Computed values

When Sr6ZrO8 in Fm-3m (P = 2 GPa) is calculated with hybrid DFT (HSE06), the computed Eg (direct) is 5.431 eV.
When KSnFI2 in P21/m (+1.5% biaxial strain in the (001) plane) is calculated with DFT (r2SCAN), the computed Eg (direct) is 2.856 eV.
When ordered ZnS0.5Te0.5 in P3m1 (under biaxial strain of +2.4% in the (11-20) plane, other dimensions fixed) is calculated with BEEF-vdW (remark: doubtful: the gap is so narrow that the bands may be crossed or inverted), the computed Eg (direct) is 0.081 eV.
We ran hybrid DFT (HSE06) on ordered GaAs0.25Sb0.75 in I-42m and found that its computed Eg (direct) is 0.743 eV. In experiments on GaAs0.25Sb0.75 (alloy, F-43m), the band gap is 0.68 eV (polycrystal, 300 K, optical).
When SrCa2F6 in P-31m (under biaxial strain of +1.6% in the (0001) plane, other dimensions fixed) is calculated with HISS, the computed Eg (direct) is 9.765 eV, the elastic strain energy is 4.080 meV/atom and the average in-plane normal stress (+ tensile, − compressive) is 2.331 GPa.
When BeCu2Cl4 in I-42m (at 16 GPa) is calculated with DFT (PBEsol), the computed Eg (direct) is 2.817 eV.
We ran RS-DDH on KCuH2 in C2/m (+1% uniaxial strain along [001]) and found that its computed Eg (direct) is 3.261 eV.
When RbKAlF5 in Pmmm is calculated with DFT (r2SCAN), the computed Eg (direct) is 7.323 eV.
We ran HISS on Ba4BiP3O10 in P1 and found that its computed Eg (direct) is 4.020 eV.
When Li3BrICl in Cc (under biaxial strain of -0.75% in the (100) plane) is calculated with DFT (r2SCAN), the computed Eg (direct) is 5.046 eV.
When NaTe in P6_3/mmc is calculated with PBE0, the computed Eg (direct) is 1.569 eV.
We ran hybrid DFT (HSE06) on GaAl5SbAs5 in P3m1 (under biaxial strain of -4.5% in the (0001) plane) and found that its computed Eg (direct) is 0.978 eV, its elastic strain energy is 53.11 meV/atom and its average in-plane normal stress (+ tensile, − compressive) is -8.406 GPa.
When In2Al2PSb3 in P-4m2 is calculated with DFT (PBEsol), the computed Eg (direct) is 0.403 eV.
We ran hybrid DFT (HSE06) on ZnHfO3 in R-3 and found that its computed Eg (direct) is 6.024 eV.
When RbYIn2Cl6 in R3 is calculated with DFT (r2SCAN), the computed Eg (direct) is 4.149 eV.
When orthorhombic LaScO3 in Pnma (uniaxially strained by +2.4% along [010]) is calculated with GW (G0W0 from r2SCAN), the computed Eg (direct) is 6.526 eV. When unstrained LaScO3 (Pnma) is measured, the band gap is 6.0 eV (onset of optical conductivity).